Simulation summary

crystal	space group	observed	theory	result
cesium manganese chloride (CsMnCl3)	P6_3/mmc, hexagonal	CsMnCl3 (R3m): volume = 28.11 Å³/atom (diffraction)	r²SCAN+rVV10	mean atomic volume 27.4 Å3/atom
intermetallic Ni4Be2Al3	I4/mmm, tetragonal	-	DFT-r2SCAN	calculated band gap E_g 0.00 eV
mercury tungsten oxide (HgWO4)	P-42_1m, tetragonal	HgWO4 (C2/c): formation enthalpy = -937 kJ/mol, or -1.62 eV/atom (298 K)	r²SCANh	formation energy from the elements -1.52 eV/atom
Ba4FeCrO4(CO3)2	P1	-	r²SCAN+U+rVV10	magnetic moment 0.00 μB per atom
cesium silver gold chloride (Cs2AgAuCl6)	C2/m, monoclinic	-	r²SCAN+rVV10	calculated band gap E_g 1.35 eV
NaPF6	Fm-3m, cubic	-	r²SCAN0	formation energy from the elements -3.06 eV/atom
Ba2CoO3	P4/nmm	-	r²SCAN+U	largest atomic magnetic moment 2.49 Bohr magnetons; saturation magnetic polarisation J_s 0.00 T; energy change from FM to the most stable non-FM ordering -37 meV per magnetic atom
intermetallic TaW	Fd-3m, cubic	-	DFT-r2SCAN	K_0 259 GPa
molybdenum boride (MoB)	P-6m2, hexagonal	MoB (phase not stated): formation enthalpy = -21 kcal/mol (298 K)	DFT-r2SCAN	formation energy from the elements 0.09 eV/atom
PtI3Cl	P-1, triclinic	-	DFT-HSE06	calculated smallest valence-to-conduction band separation at the same k-point 1.47 eV
intermetallic Gd2Mn7Bi9	P-3m1, trigonal	-	r²SCAN+rVV10	mass density 9.30 g/cm^3; energy relative to competing phases 35 meV atom⁻¹; E_coh per atom 3.35 eV/atom; electronic density of states at the Fermi level N(E_F) 0.31 per eV per atom
Ni2B6O11	C2	-	r²SCAN+U	calculated band gap E_g 3.90 eV
CsTaB2O6	Pmn21	-	DFT-r2SCAN	electronic contribution to the dielectric constant from r2SCAN 3.21
potassium lithium cobalt fluoride (K2LiCoF6)	C2/m, monoclinic	-	r²SCAN+U	calculated smallest valence-to-conduction band separation at the same k-point 2.31 eV
CsMnI3	P63/mmc	-	r²SCAN+U+V (U and V by linear response)	largest atomic magnetic moment from r²SCAN+U+V 4.69 Bohr magnetons
potassium thallium iron oxide (K2TlFe3O6)	C2, monoclinic	-	DFT-HSE06	calculated band gap E_g 3.31 eV